{"compound": "Li3N", "space_group": "P6/mmm", "method": "AM05", "remark": "without LO-TO splitting", "maximum zone-center phonon frequency (no LO-TO splitting) [cm^-1]": 687}
{"compound": "magnesite (CMgO3)", "system": "+2% equibiaxial strain in (0001)", "method": "PET-MAD-S 1.6 (machine-learned potential)", "remark": "without LO-TO splitting", "maximum zone-center phonon frequency (no LO-TO splitting) [cm^-1]": 1423, "experimental value": "unstrained CMgO3 (R-3c): highest zone-centre phonon = 1446 cm⁻¹ (single crystal, Raman)"}
{"compound": "Hf3N4", "space_group": "I-43d", "method": "DFT-PBEsol", "remark": "without LO-TO splitting", "maximum zone-center phonon frequency (no LO-TO splitting) [cm^-1]": 797}
{"compound": "GeHfO4", "space_group": "Cmmm", "method": "WC", "remark": "without LO-TO splitting", "maximum zone-center phonon frequency (no LO-TO splitting) [cm^-1]": 794}
{"compound": "rhombohedral Sb", "space_group": "R-3m", "system": "+1% biaxial strain in the (0001) plane", "method": "DFT-PBE", "remark": "without LO-TO splitting", "maximum zone-center phonon frequency (no LO-TO splitting) [cm^-1]": 142, "experimental value": "unstrained Sb (rhombohedral beta-phase (grey arsenic type), R-3m): highest zone-centre phonon = 149.2 cm⁻¹ (Raman spectroscopy)"}
{"compound": "As2In3P", "space_group": "I-4m2", "method": "DFT (LDA)", "remark": "without LO-TO splitting", "maximum zone-center phonon frequency (no LO-TO splitting) [cm^-1]": 305}
{"compound": "ordered Mg0.75Hg0.25O", "space_group": "Cmmm", "system": "(100)-plane biaxial strain: -2.25%, cell clamped out of plane", "method": "DFT-PBE", "remark": "without LO-TO splitting", "maximum zone-center phonon frequency (no LO-TO splitting) [cm^-1]": 584}
{"compound": "InN", "method": "PET-MAD-S 1.6 (machine-learned potential)", "remark": "without LO-TO splitting", "maximum zone-center phonon frequency (no LO-TO splitting) [cm^-1]": 569, "experimental value": "InN (F-43m): highest zone-centre phonon = 457 cm⁻¹ (film, Raman scattering)"}